First-principles data

When the cesium iridium oxide Cs2Ir5O10 (C2/m, #12) is calculated with DFT-r2SCAN (remark: the magnetic order is undecided), the net moment is 0.2 μB/atom.
When the ruthenium tantalum oxide Ru4Ta5O18 (P42/mnm, #136) is calculated with DFT-r2SCAN, the density is 8.74 g/cm³, the energy above competing phases is 27 meV/atom, the cohesive energy is 6.61 eV/atom and the states at Fermi level is 0.14 per eV per atom.
When ThFe2SiC (Cmcm) is calculated with DFT-HSE06, the calculated band gap is 0.0 eV.
When CsAuTe (Pmma) is calculated with the study of doping limits (r2SCAN, against HSE06's band edges), the p-type doping limit above the valence-band top is -0.04 eV, the n-type doping limit below the conduction-band bottom is 0.32 eV and the lower doping limit is -0.04 eV.
We ran DFT-r2SCAN on the (01-12) surface of Sr7Nb2O12 (R32) (remark: on (01−12), nearest to O and Sr) and found that its barrier to splitting adsorbed H2 in r2SCAN is 0.13 eV and its transition-state energy for splitting H2 in r2SCAN is -0.08 eV.
We ran a learned potential, on a structure that the potential relaxed and DFT didn't on the copper beryllium germanide Cu13Be3Ge2 (P-6m2, #187) and found that its volume by a learned potential, on a structure that it relaxed and DFT didn't is 11.43 Å³ per atom, its formation energy by a learned potential, on a structure that it relaxed and DFT didn't is 0.013 eV per atom and its energy above rivals by a learned potential, on a structure that it relaxed and DFT didn't is 57 meV per atom.
When Fe2MnSi (Fm-3m) is calculated with OFR2, the largest atomic moment is 2.43 μB, the magnetisation is 0.00 T, the size of the spin polarisation at Fermi level is 0.00 % and the lead of parallel spins over the best other order is -17 meV per magnetic atom. Experiment gives it a saturation moment per atom of 0.525 μB (magnetization).
When the tantalum iron aluminum antimonide Ta2Fe3AlSb (R3m, #160) is calculated with DFT-r2SCAN, the energy of formation is -0.2 eV/atom.
When a Si-for-vanadium substitution in alpha-AgVO3 is calculated with the study of a defect (r2SCAN, against HSE06's band edges), the defect's formation energy in mid-gap, under the growth that favours it is 1.03 eV.
When the (0001) surface plane of yttrium niobium selenide YNb3Se6 (P6322, #182) is calculated with DFT-r2SCAN, the surface energy is 0.9 J/m2.
We ran an independent-particle absorption spectrum (r2SCAN+rVV10, shifted to G0W0's gap) on ordered ZnPdW1.5Mo0.5S8 (Cmm2, #35) (gap: G0W0, wavelength: 589, thickness: 500) and found that its calculated height of the onset of absorption above the band gap is 0.53 eV, its refractive index at 589 nm is 2.57 and its birefringence at 589 nm is 0.469.
We ran DFT-r2SCAN on the ruthenium antimonide Ru3Sb (P63/mmc, #194) and found that its largest atomic moment is 0.48 μB, its magnetisation is 0.29 T, its size of the spin polarisation at Fermi level is 44 % and its lead of parallel spins over the best other order is 8 meV per magnetic atom.
We ran r2SCAN+rVV10 on LaBr2Cl (P21/m) and found that its volume is 29 Å³/atom.
When tetragonal spinel CuRh2O4 is calculated with r2SCAN+U, the shear modulus is 52 GPa and the Young's modulus is 141 GPa.
We ran the study of a defect (r2SCAN, against HSE06's band edges, with one trapped carrier's self-interaction removed) on a Li-for-Mg substitution in ordered MgSe0.5S0.5 (R-3m, #166) and found that its defect's formation energy in mid-gap, under the growth that favours it is -0.38 eV.
When the hafnium vanadium carbide Hf3V6C8 (P-31m, #162) (non-spin-polarized) is calculated with DFT-r2SCAN, the bulk modulus is 236 GPa.
When the scandium gallium rhodium oxide ScGa2RhO6 (P21/m, #11) is calculated with DFT-r2SCAN, the net moment is 0.0 μB/atom.
When the aluminum hafnium telluride AlHfTe3 (P-3m1, #164) (non-spin-polarized) is calculated with r2SCAN+rVV10, the density is 6.46 g/cm³, the cohesive energy is 4.24 eV/atom and the states at Fermi level is 0.519 per eV per atom.
When RaTiO3 (P63/mmc) is calculated with r2SCAN+rVV10, the bulk modulus is 155 GPa.
When the indium gallium arsenide In2GaAs3 (Imm2, #44) is calculated with DFT-r2SCAN, the shear modulus is 34 GPa and the Young's modulus is 85 GPa.
We ran DFT-r2SCAN on the palladium thallium phosphide Pd2TlP2 (I4/mmm, #139) and found that its bulk modulus is 43 GPa.
When the manganese beryllium phosphide MnBe2P2 (P-3m1, #164) is calculated with r2SCANh, the volume is 14 Å³/atom.
When ordered CuSiAsSe0.25S0.75 (Pm, #6) (non-spin-polarized) is calculated with DFT-HSE06, the energy of formation is -0.4 eV/atom.
When the RbKPbSnBr2Cl4 (101) surface (P-1, #2) is calculated with r2SCAN+rVV10, the surface energy is 0.2 J/m2.